Task: estimate the DFT-r2SCAN result for TaFeC (P4/nmm).
Answer: energy of formation -0.4 eV/atom

Q: What does DFT-r2SCAN give for Tl3CuF6 (C2/m)?
A: The largest atomic moment is 1.13 μB, the magnetisation is 0.00 T and the lead of parallel spins over the best other order is -36.7 meV per magnetic atom.

Q: What does DFT-HSE06 give for Na2CuP (P63/mmc)?
A: The theoretical band gap is 0.5 eV.

Q: What does DFT-r2SCAN give for NaInPb2 (P4/mmm)?
A: The density is 8.21 g/cm³, the cohesive energy is 2.43 eV/atom and the states at Fermi level is 0.40 per eV per atom.

Experiment gives Cs2PdCl4 (P4/mmm) a volume of 36.76 Å³/atom (diffraction).
Task: estimate the HSEsol result for caesium tetrachloropalladate(II) (I4/mmm).
Answer: volume 37 Å³/atom

Q: What does DFT-PBE give for Sc2V3C5 (C2/m)?
A: The volume is 10 Å³/atom.

Task: estimate the r2SCAN+U result for RbCr3O8 (P-3).
Answer: theoretical band gap 1.9 eV

Q: What does DFT-r2SCAN give for Rh2CuBe3 (P-3m1)?
A: The energy of formation is -0.6 eV/atom.

Q: What does DFT-r2SCAN give for TmNi4In (F-43m)?
A: The density is 10.34 g/cm³, the energy above competing phases is -42 meV/atom and the states at Fermi level is 0.75 per eV per atom.

Q: What does r2SCAN+rVV10 give for Y3BiO4I4 (P4mm)?
A: The density is 6.09 g/cm³ and the cohesive energy is 5.28 eV/atom.

Q: What does r2SCAN+U+rVV10 give for FePCl8 (Pbcm)?
A: The energy of formation is -0.9 eV/atom.

Task: estimate the r2SCAN+U result for Ba7Mo2Tc4O21 (R-3m).
Answer: largest atomic moment 1.54 μB, magnetisation 0.00 T and lead of parallel spins over the best other order -339.4 meV per magnetic atom

Experiment gives Se (amorphous, vitreous) a formation enthalpy of 5 kJ/mol (298 K).
Q: What does r2SCAN+rVV10 give for elemental selenium (R-3)?
A: The energy of formation is 0.0 eV/atom.

Q: What does DFT-HSE06 give for Bi(OH)2F (P2_1/m)?
A: The theoretical band gap is 4.9 eV.

Task: estimate the DFT-r2SCAN result for Tl2Fe2Mo2O13 (P312).
Answer: energy of formation -1.5 eV/atom

Q: What does Slack's formula on r2SCAN's elastic constants give for RbAuO2 (Cmcm)?
A: The lattice thermal conductivity at 300 K by Slack's formula is 0.6 W/(m K).

Task: estimate the a fit to the RPA's screening (on r2SCAN's bands) result for Mg4TeSe3 (I-42m).
Answer: inverse range of the screening 1.13 Å⁻¹

Q: What does r2SCAN+U give for V5F12 (C2/m)?
A: The density is 3.72 g/cm³ and the energy above competing phases is 22 meV/atom.

Task: estimate the DFT-r2SCAN result for RbCuO2 (Cmcm) (no spin).
Answer: density 3.87 g/cm³ and cohesive energy 3.72 eV/atom

Q: What does r2SCAN+U give for MnGa2O4 (Fd-3m)?
A: The net moment is 0.0 μB/atom.

Task: estimate the r2SCAN+U result for monazite-type lanthanum chromate(V).
Answer: energy of formation -2.8 eV/atom

Q: What does DFT-PBE give for YCo2B6 (Cmmm)?
A: The volume is 9 Å³/atom.

Task: estimate the PBEsol+U+V (U and V by linear response) result for Mg2VO3 (Imm2) (element: V).
Answer: largest moment of an atom by PBEsol+U+V 2.22 μB

Q: What does DFT-r2SCAN give for TaZn2 (P63/mmc)?
A: The bulk modulus is 169 GPa.